Calculated properties

Task: estimate the DFT-HSE06 result for rhombohedral Al4PAs2Sb (#160) (uniaxial strain ∥ [0001]: +2%).
Answer: calculated smallest direct gap 1.297 eV

Task: estimate the DFT-r2SCAN result for cubic SnCo2Mn (#225) (uniaxial strain ∥ [110]: +3%).
Answer: volume 13 Å³/atom
Measurements on unstrained SnCo2Mn (Fm-3m) find a volume of 13.57 Å³/atom (diffraction).

Task: estimate the DFT-PBEsol result for tetragonal MgHg2SnTe4 (#82) (remark: without LO-TO splitting).
Answer: highest zone-center phonon 226 cm-1

Task: estimate the DFT-r2SCAN result for tetragonal Ga2NbMg (#123).
Answer: density 6.493 g/cm³, mean distance to the nearest neighbour 2.828 Å, lattice constant a 4.112 Å, lattice constant c 3.883 Å and mean distance from the Nb site to its 12 nearest neighbours 2.854 Å

Q: What does DFT-r2SCAN give for triclinic In2P2S2Te5Se (#1) (uniaxial strain ∥ [010]: -0.5%) (remark: doubtful)?
A: The mean electronic relative permittivity is 8.164 and the long-wavelength refractive index (mean over directions) is 2.857.

Task: estimate the DFT-HSE06 result for orthorhombic GeSiO4 (#65).
Answer: calculated band gap 5.3 eV

Q: What does DFT-PBEsol give for L12 Fe3Al (Pm-3m)?
A: The magnetic moment is 1.7 μB/atom.
When Fe3Al (Fm-3m) is measured, the saturation moment per atom is 1.3 μB.

Q: What does DFT-HSE06 give for tetragonal AlAu4 (#87)?
A: The formation energy is -0.2 eV/atom.

Q: What does SG4 give for orthorhombic TaSr3N3 (#63) (remark: doubtful)?
A: The hole mass (harmonic mean over directions) is 1.277 m_e.

Task: estimate the DFT-r2SCAN result for tetragonal Al2NP (#115) (remark: without LO-TO splitting).
Answer: highest zone-center phonon 620 cm-1

Task: estimate the DFT-r2SCAN result for cubic AlNaCs2H6 (#225).
Answer: density 3.371 g/cm³, mean distance to the nearest neighbour 2.116 Å, lattice constant a 8.591 Å and mean distance from Cs to its 12 nearest neighbours 3.058 Å

Q: What does SevenNet-0 (machine-learned potential) give for rhombohedral Ga4BAs4Sb (#160)?
A: The volume is 22 Å³/atom.